Calculated properties

Compound, Space group, Case, Functional, Volume [Å³/atom], measured
CdBe₄SSe₄, Imm2, -, r²SCAN+SOC, 18.6, -
B2 MgLi, Pm-3m, -, DFT (LDA), 19.0, -
spinel MgRh₂O₄, -, -2% [001] uniaxial strain, PET-OMat-S (machine-learned potential), 11.4, unstrained MgRh2O4 (Fd-3m): volume 11.08 Å³/atom (diffraction)
Ga₇AlN₈, P3m1, "biaxial ε∥ = +2%, (0001) plane", GFN1-xTB (tight binding), 13.3, -
wurtzite cadmium oxide, P6₃mc, -, DFT-PBE, 17.1, CdO (Fm-3m): volume 12.95 Å³/atom (diffraction)
Hf₃ZrO₈, P2/m, -, DFT-PBEsol, 12.4, -
CdHgAsI, R3m, -, DFT-PBE, 35.4, -
Pt₂AgCu₅, Cmmm, "biaxial ε∥ = -0.75%, (010) plane", SevenNet-l3i5 (machine-learned potential), 13.6, -
PdNi₃Ag₂Sn₂, Pm, "biaxial ε∥ = +1.5%, (010) plane", revPBE, 16.3, -
CrTiNbN₃, P3m1, -, PET-OMat-S (machine-learned potential), 9.8, -
Ge₄STe₃, Pm, -, rev-vdW-DF2, 26.3, -
YCd₃, Fm3̄m, -, DFT-PBEsol, 21.9, volume 25.45 Å³/atom (diffraction)